First-principles data

When GaCoFeZr (F-43m, No. 216) is calculated with r2SCAN, the formation energy is -0.25 eV/atom.
We ran PBEsol+DMFT on CrTiHf2N4 (Imma, No. 74) (Imma site ordering, fraction of unlike pairs = 62%) and found that its maximum long-time d-shell magnetic moment in the paramagnetic phase is 1.612 Bohr magnetons, its largest instantaneous d-electron local moment is 2.281 Bohr magnetons and its quasiparticle mass renormalisation is 3.072.
When RhYH6 (R-3m, No. 166) (-2% axial strain in the [0001] direction) is calculated with PBE0, the calculated minimum direct energy gap is 3.727 eV.
When Ga2Hf6C (P4/mmm, No. 123) is calculated with r²SCAN-L, the D(E) averaged from about 0.2 eV below to about 0.2 eV above EF is 0.768 states/eV per atom.
We ran HSE06+D3(BJ) on SeO2 (P21, No. 4) and found that its calculated minimum direct energy gap is 4.449 eV.
When GeSe2 (P21/c) at ambient pressure is measured, the band gap is 2.74 eV (at an unstated temperature). When GeSe2 (I-42d, No. 122) (pressure: 8 GPa) is calculated with PBEsol (remark: doubtful: the gap is so narrow that the bands may be crossed or inverted), the calculated minimum direct energy gap is 0.484 eV.
When CrBaF6 (Fm-3m, No. 225) is calculated with LDA, the D(E) averaged from about 0.2 eV below to about 0.2 eV above EF is 0.998 states/eV per atom, the spin polarization ratio near the Fermi energy is 100 % and the largest single-site spin moment (m_max) is 1.841 Bohr magnetons.
When AlHg2CuSe4 (Cm, No. 8) (-1% axial strain in the [001] direction) is calculated with r2SCAN, the atomic volume is 25.3 Å^3/atom.
When NiBaF6 (R-3m, No. 166) ((0001) in-plane biaxial strain of +3%) is calculated with SevenNet-l3i5 (machine-learned potential), the strain energy is 6.385 meV per atom and the mean in-plane stress σ∥ (positive = tensile) is 2.216 GPa.
We ran HSE06 on CdPb5Te6 (P-3m1, No. 164) (pressure: 2 GPa) and found that its cell length a is 4.495 Å, its unit-cell parameter c is 21.96 Å, its crystal density is 8.271 g/cm^3 and its mean nearest-neighbour (NN) spacing is 3.161 Å.
In experiments on unstrained AgF2 (Pbca), the volume is 13.80 Å³/atom (diffraction). When AgF2 (Cmce) (+1% biaxial strain in the (010) plane) is calculated with HSE06+D3(BJ), the atomic volume is 14.7 Å^3/atom.
We ran r2SCAN on Fe4CrV3Ta4 (P2/m, No. 10) and found that its formation energy is -0.02 eV/atom.